Q: What does PBE+D3(BJ) give for HfVS4 (P-3m1, trigonal) (+1% equibiaxial strain in (0001))?
A: The net magnetic moment μ is 0.17 μB per atom.

Task: estimate the DFT (r2SCAN) result for rock-salt scandium mononitride (remark: without LO-TO splitting).
Answer: highest Γ-point phonon frequency 306 1/cm
As measured, ScN (Fm-3m) has a highest zone-centre phonon of 340.7 cm⁻¹ (film, spectroscopic ellipsometry).

Q: What does DFT-PBE give for Zr3NbN4 (I4/mmm, tetragonal)?
A: The atomic volume is 11.8 Å³/atom.

Task: estimate the DFT-PBEsol result for PdPtSn2 (Pmn21).
Answer: unit-cell parameter a 3.954 Å, b-axis lattice constant 6.109 Å, unit-cell edge length c 6.331 Å, volumetric mass density 11.70 g/cm3, ⟨dNN⟩ 2.659 Å and smallest first-neighbour distance of palladium 2.654 Å

Q: What does DFT-PBE give for AuBe (Pm-3m, cubic) (remark: doubtful: it includes the strain energy of another functional's geometry)?
A: The energy per atom referenced to the P213 structure is 27.33 meV per atom.

Task: estimate the DFT (r2SCAN) result for RhPt2Ni (P3m1, trigonal).
Answer: DOS within ~0.2 eV of EF 1.110 states/eV per atom, mean carrier speed at the Fermi energy 3.596 10⁵ m/s, spin polarisation of the electronic states near the Fermi level -40.79 % and max. atomic spin moment ms 1.144 μB

Task: estimate the r2SCAN+rVV10 result for Ti3Pd5 (P4/mmm, tetragonal).
Answer: DOS within ~0.2 eV of EF 0.604 states/eV per atom

Q: What does HSEsol give for Pb3ZrTi2O9 (Cm, monoclinic)?
A: The calculated smallest valence-to-conduction band gap at the same k-point is 3.841 eV.

Q: What does DFT (LDA) give for AuScPb2 (Fm-3m, cubic)?
A: The lowest optical phonon frequency at Γ (imaginary shown as negative) is 52.96 1/cm.

Q: What does DFT-PBEsol give for InPOF5 (C2/m, monoclinic)?
A: The atomic volume is 14.1 Å³/atom.

Q: What does PET-MAD-S 1.6+D3(BJ) (machine-learned potential) give for ordered Ga0.25In0.75N (P3m1, trigonal)?
A: The atomic volume is 14.4 Å³/atom.

Task: estimate the DFT-PBEsol result for YGdO3 (P3m1, trigonal) (-1% uniaxial strain parallel to [1-100]).
Answer: net magnetic moment μ 1.40 μB per atom

Q: What does PW91 give for TiTaAl6 (Cmmm, orthorhombic) (+1.5% equibiaxial strain in (001))?
A: The calculated band-gap energy is 0.00 eV.

Q: What does PBE+D3(BJ) give for O1-nickel dioxide (-0.75% equibiaxial strain in (0001)) (remark: without LO-TO splitting)?
A: The highest Γ-point phonon frequency is 639 1/cm.

Q: What does MACE-MPA-0 (machine-learned potential) give for CaZrMoO6 (P312)?
A: The c44 is 28.48 GPa, the VRH Poisson's ratio is 0.305, the polycrystalline longitudinal sound velocity is 5.706 km s⁻¹, the isotropic aggregate VS is 3.022 km s⁻¹ and the Debye temperature from elastic constants is 416.2 K.

Q: What does PBE+D3(BJ) give for LuGaPAs (Pmm2, orthorhombic)?
A: The atomic volume is 25.8 Å³/atom.